Simulation summary

At the DFT (PBE) level, the Pd-Pt compound PdPt3 [I4/mmm, #139] shows a volume per atom of 15.5 Å3/atom. According to DFT (r2SCAN), ScMnFe4Si4 (scandium manganese iron silicide) [Pmc2_1, #26] has a magnetic moment of 0.00 μ_B/atom. At the DFT (r2SCAN) level, PdAl [P213] shows a magnetic moment of 0.00 μ_B/atom. According to DFT (r2SCAN), YNiGe2 (yttrium nickel germanide) [Cmcm, #63] has a volume per atom of 17.6 Å3/atom. According to r2SCAN+U, chromium dioxide (CrO2) [C2/m, #12] (element: Li) has an average binding energy Eb of Li in the voids of the host lattice of 3.75 eV per atom, an average Li insertion potential vs. Li metal of 3.75 V, a ΔV/V0 on Li insertion of 3.2 %, an energy above competing phases after full Li insertion of 20 meV/atom and an average Li insertion potential of 3.75 V. According to DFT (r2SCAN), CeRu3B2 (cerium ruthenium boride) [P6/mmm, #191] has a bulk elastic modulus of 240 GPa. According to hybrid DFT (HSE06), Rb5S2Cl [Pnma, #62] has a theoretical bandgap of 2.47 eV. At the r2SCAN+U level, CsPdVF6 [Imma] shows a volume per atom of 16.7 Å3/atom. According to r2SCAN0, sodium tetrafluoroaluminate (NaAlF4) [Cmcm, #63] has a formation energy from the elements of -3.72 eV per atom. According to r2SCAN+D4, CuAuCl4 (copper gold chloride) [P2/c, #13] has a volume per atom of 23.9 Å3/atom. At the DFT (r2SCAN) level, CaLuAgTe3 (calcium lutetium silver telluride) [Imm2, #44] shows a formation energy from the elements of -1.25 eV per atom. According to a learned potential, which relaxed it where DFT didn't, Fe2GeO4F [C2/c, #15] has a MLIP-relaxed volume of 12.27 Å3/atom, a MLIP formation energy of the MLIP-relaxed structure of -1.895 eV per atom and an energy above hull after MLIP-only relaxation of 9 meV/atom. According to DFT (r2SCAN), Pd5CdAs (palladium cadmium arsenide) [P4/mmm, #123] has an elastic shear modulus of 52 GPa and a modulus of elasticity of 139 GPa. At the DFT (r2SCAN) level, Zr2TiO3 (zirconium titanium oxide) [P-62m, #189] shows an elastic shear modulus of 129 GPa and a modulus of elasticity of 324 GPa. At the DFT (r2SCAN) level, NbFeAs [Pnma] shows a formation energy from the elements of -0.39 eV per atom. In the lab, LaN (Fm-3m) shows a density of 6.73 g/cm³ and a cohesive energy of 289 kcal/mol (six-coordinate structure). According to DFT (PBE), B1 lanthanum nitride has a density of 6.78 g/cm^3, an atomization energy per atom of 6.03 eV per atom and a density of states at the Fermi level of 0.04 per eV per atom. According to DFT (r2SCAN), the Nb-Fe-Co compound NbFe3Co4 [Im-3m, #229] has a maximum local magnetic moment of 3.10 μ_B, a Js of 1.79 T, a magnitude of the spin polarisation of the Fermi-level density of states of 8 % and an energy gain of the FM state over the most stable alternative spin configuration of 134 meV per magnetic atom. At the r2SCAN+rVV10 level, ThSeS [P4/nmm] shows a formation energy from the elements of -2.17 eV per atom. According to DFT (r2SCAN), the La-Rh-Ga compound LaRh2Ga3 [P6/mmm, #191] has a density of 8.59 g/cm^3, an atomization energy per atom of 4.68 eV per atom and a density of states at the Fermi level of 0.55 per eV per atom. When MnFeAs (P4/nmm) is measured, the volume is 14.00 Å³/atom (diffraction). According to DFT (r2SCAN), tetragonal MnFeAs [P4/nmm, #129] has a volume per atom of 14.6 Å3/atom. At the DFT (PBEsol) level, Zr5Sn3C (zirconium tin carbide) [P6_3/mcm, #193] shows a magnetic moment of 0.00 μ_B/atom. According to DFT (PBE), MgFe2F6 [C2/m] has a volume per atom of 11.7 Å3/atom. According to DFT (PBE), the Zr-Nb-Co compound Zr3NbCo2 [Fmm2, #42] has a formation energy from the elements of -0.23 eV per atom. According to r2SCAN+rVV10, Dy4O4(BO3)Cl [P2_1/c, #14] (remark: 4f moments left out) has a magnetic moment of 0.00 μ_B/atom.